Calculations on barite (BaSO4) with r2SCAN0 yield an electronic permittivity of 2.59. Calculations on CoNb2O6 [Pbcn] with PBE+U yield an electronic permittivity of 5.75. As measured, CsCl (Pm-3m) has an electronic permittivity of 2.62. Calculations on alpha-CsCl [Pm-3m, no. 221] with r2SCAN yield an electronic permittivity of 2.70. Calculations on CaCuP2O7 [P21/c] with LDA yield an electronic permittivity of 3.80. With HSE06, we obtain for BaHo2ZnO5 [Pnma] an electronic permittivity of 3.99. Experimentally, CdO (Fm-3m) has an electronic permittivity of 5.4. With HSEsol, we obtain for CdO [Fm-3m] an electronic permittivity of 5.21. Calculations on cubic perovskite SrGeO3 with LDA yield an electronic permittivity of 4.68. Calculations on Ba3MgTa2O9 [P-3m1, no. 164] (using r2SCAN+D4 cell and atomic positions) with r2SCAN yield an electronic permittivity of 4.26. Experimentally, LiF (Fm-3m) has an electronic permittivity of 1.92 (square of refractive index). With LDA, we obtain for LiF [Fm-3m, no. 225] an electronic permittivity of 2.12. As measured, NaF (Fm-3m) has an electronic permittivity of 1.74. Calculations on villiaumite (NaF) (single point on the r2SCAN geometry) with r2SCAN with independent particles and G0W0's gap yield an electronic permittivity of 1.66. With RPBE, we obtain for SrGa2O4 [P21/c, no. 14] an electronic permittivity of 3.35. In the lab, NiO (Fm-3m) shows an electronic permittivity of 5.7 (298 K). Calculations on NiO [Fm-3m] with HSEsol yield an electronic permittivity of 5.31. Experiment gives BeTe (F-43m) an electronic permittivity of 6.9. With B3LYP, we obtain for BeTe [F-43m, no. 216] an electronic permittivity of 6.55. When CaF2 (Fm-3m) is measured, the electronic permittivity is 2.04. Calculations on cubic CaF2 with PBEsol yield an electronic permittivity of 2.32. Calculations on scheelite-type NaIO4 [I41/a] with RPBE yield an electronic permittivity of 2.75. In the lab, RbBr (Fm-3m) shows an electronic permittivity of 2.34 (298 K). With r2SCANh, we obtain for rock-salt RbBr [Fm-3m, no. 225] an electronic permittivity of 2.38. Experimentally, Y3Ga5O12 (Ia-3d) has an electronic permittivity of 3.72 (garnet). With PBE0, we obtain for yttrium gallium garnet (Y3Ga5O12) an electronic permittivity of 3.64. Calculations on GdFeO3 [Pnma, no. 62] with HSEsol yield an electronic permittivity of 5.19. When BaF2 (Fm-3m) is measured, the electronic permittivity is 2.15 (fluorite, 298 K). With r2SCAN, we obtain for cubic BaF2 [Fm-3m, no. 225] (r2SCAN+rVV10 optimized structure) an electronic permittivity of 2.28. As measured, CeO2 (Fm-3m) has an electronic permittivity of 5.31 (fluorite). With PBE, we obtain for ceria (CeO2) [Fm-3m, no. 225] an electronic permittivity of 7.86. Calculations on GdScO3 [Pnma, no. 62] with HSE06+D3 yield an electronic permittivity of 4.22. With B3LYP, we obtain for LiBa4Ta3O12 [P63mc, no. 186] an electronic permittivity of 4.07. Calculations on rhombohedral KIO3 with revPBE (remark: it relaxed far from the starting structure) yield an electronic permittivity of 2.89. With BLYP, we obtain for BaTm2ZnO5 [Pnma, no. 62] an electronic permittivity of 4.37.